Calculated properties

## GdPd2P2 [No. 139], (100) facet, 4.1 Å thick layer
DFT (r2SCAN) results
electron work function: 3.98 eV

## FePb2TaO6 [No. 225], substitutional Ca on the Fe site (CaFe), sublattice concentration 1/4
WC results
net spin magnetization integrated over the cell: 14 μ_B
maximum site-projected spin moment: 3.757 μ_B

## NaLiSe [No. 216], (110) facet, 13.8 Å thick layer
DFT (PBE) results
remark: doubtful: the cells may differ in a second way, such as a distortion that only some of them made, so their differences needn't come from the stated change
surface formation energy: 0.26 J/m^2

## Ge2SiN4 [No. 11], substitutional O on the N site (ON) (site 3 of 4), sublattice concentration 1/16
SevenNet-0 (machine-learned potential) results
energy of substitution: -1.33 eV

## Sc2In [P63/mmc]
DFT-LDA results
remark: doubtful: it includes the strain energy of another functional's geometry
formation enthalpy: -0.45 eV per atom

## CrPAs [C2/m], (100) surface, 7.3 Å film
DFT (PBEsol) results
remark: doubtful
near-Fermi-level density of states (DOS, window half-width ≈ 0.2 eV): 0.708 states/eV per atom

## LiAsSe2 [No. 12], neutral native Li interstitial (Li_{i}), 32-atom supercell, elemental reference states
r2SCAN+rVV10 results
E_f: -1.22 eV

## CuIn2Al3O8 [P1]
DFT (r2SCAN) results
remark: doubtful
near-Fermi-level density of states (DOS, window half-width ≈ 0.4 eV): 0.096 states/eV per atom
near-EF spin polarization: -28.14 %

## cubic mercuric telluride [No. 216], (110) facet, 11.5 Å thick layer
hybrid DFT (HSE06) results
calculated band gap: 0.96 eV
lab value: bulk HgTe (F-43m): band gap 0 eV (a semimetal, at an unstated temperature)

## Hg2MgS2Se [I-4m2], (100) surface, 6.3 Å film
PW91 results
calculated smallest valence-to-conduction band gap at the same k-point: 1.072 eV

## TiTaGe2Si2 [No. 5]
DFT (r2SCAN) results
minimum distance between any two atoms: 2.555 angstrom

## Nb2SnWS4Se4 [No. 25]
PET-OMAD-S (machine-learned potential) results
remark: doubtful: it includes the strain energy of another functional's geometry
ΔH_mix relative to NbWS2Se2 (Pmm2) and NbSnS2Se2 (Pmm2): 48.89 meV/atom

## NbSSe [No. 186]
PBE+D3(BJ) results
near-Fermi-level density of states (DOS, window half-width ≈ 0.2 eV): 0.905 states/eV per atom

## ordered Mg0.5Hg0.5Te [No. 160], (11-20) facet, 9.2 Å thick layer
DFT-LDA results
remark: doubtful: it includes the strain energy of another functional's geometry
surface formation energy: 0.32 J/m^2

## CsGaS2-mC16, (001) facet, 11.0 Å thick layer
hybrid DFT (HSE06) results
VBM depth below vacuum: 5.94 eV

## Pt3NiSiGe3 [No. 6]
DFT (PBE) results
formation enthalpy: -0.45 eV per atom

## scandium tantalate [No. 7], substitutional N on the O site (NO) (site 1 of 4), with 12.5% nitrogen
r2SCAN+rVV10 results
net spin magnetization integrated over the cell: 1 μ_B
maximum site-projected spin moment: 0.546 μ_B

## zinc-blende indium(III) phosphide [No. 216], (110) facet, 8.4 Å thick layer
PBE0@PBE results
E_vac − E_CBM: 3.52 eV
lab value: electron affinity 4.38 eV (single crystal, (110) face, photoelectric threshold minus gap)

## In4AlGaP4As2 [No. 3], substitutional Sn on the As site (SnAs), sublattice concentration 1/4
MACE-MPA-0 (machine-learned potential) results
energy of substitution: 1.15 eV

## HfSnO4 [No. 65], (100) facet, 13.5 Å thick layer
HSE06@PBE results
E_vac − E_CBM: 5.53 eV

## niobium disulphide, neutral S antisite on the Nb site (SNb) in a sheet, calculated in a cell of 36 atoms
DFT-LDA results
electron work function: 6.24 eV

## MgCd2Zn3O6 [No. 156], substitutional Ag on the Cd site (AgCd) (site 2 of 2), sublattice concentration 1/6
PET-OMat-S (machine-learned potential) results
energy of substitution: 2.45 eV

## NaCrSe2 [R-3m]
DFT (PBE) results
cell length a: 3.775 angstrom
unit cell dimension c: 20.46 angstrom
ρ_calc: 4.594 g cm⁻³
average nearest-neighbor distance: 2.675 angstrom
minimum distance between any two atoms: 2.568 angstrom
lab value: a = 3.729, c = 20.48 Å (rhombohedral)

## antimony tritelluride [No. 62], freestanding sheet, number of layers: 1
DFT-LDA results
conduction-band effective mass: 0.12 m_e

## CoAg2Al5 [No. 164], substitutional Ge on the Al site (GeAl) (next to 3 Ag and 9 Al), sublattice concentration 1/20
DFT (PBE) results
cell length a: 2.877 angstrom
unit cell dimension c: 17.58 angstrom
average distance from the dopant site to its 12 nearest neighbors: 2.899 angstrom
relative change in volume per atom: 0.518 %

## beta-diniobium nitride, (10-10) facet, 4.6 Å thick layer
PET-OMAD-S (machine-learned potential) results
surface formation energy: 2.54 J/m^2

## TiGeO4 [I41md]
WC results
remark: doubtful: it includes the strain energy of another functional's geometry
ΔH_mix relative to GeO2 (P42/mnm) and TiO2 (P42/mnm): 41.55 meV/atom

## zinc-blende indium(III) nitride
PET-OMat-S (machine-learned potential) results
longitudinal acoustic velocity (polycrystalline average): 5.398 km/s
transverse sound velocity vt of the polycrystalline aggregate: 2.885 km/s
elastic Debye temperature θD: 379.9 K
lab value: InN (P63mc): Debye temperature 660 K (calorimetric, fit over narrow temperature range, heat capacity Debye fit)

## TiSiC2 [R3m], neutral Ti interstitial, 28-atom cell, from the pure elements
DFT (PBE) results
E_f: 1.52 eV

## guanajuatite (bismuth triselenide), freestanding sheet, 2L
r2SCAN+D4 results
E_vac − E_CBM: 4.23 eV

## CaBi2Pb [No. 123], substitutional Ag on the Pb site (AgPb), with 25% silver
DFT-LDA results
near-Fermi-level density of states (DOS, window half-width ≈ 0.4 eV): 0.458 states/eV per atom

## InGaAlP3 [Cm], (010) surface, 5.9 Å film
DFT (r2SCAN) results
average nearest-neighbor distance: 2.366 angstrom
film thickness measured between the outermost atomic centers: 4.485 angstrom
minimum distance between any two atoms: 2.308 angstrom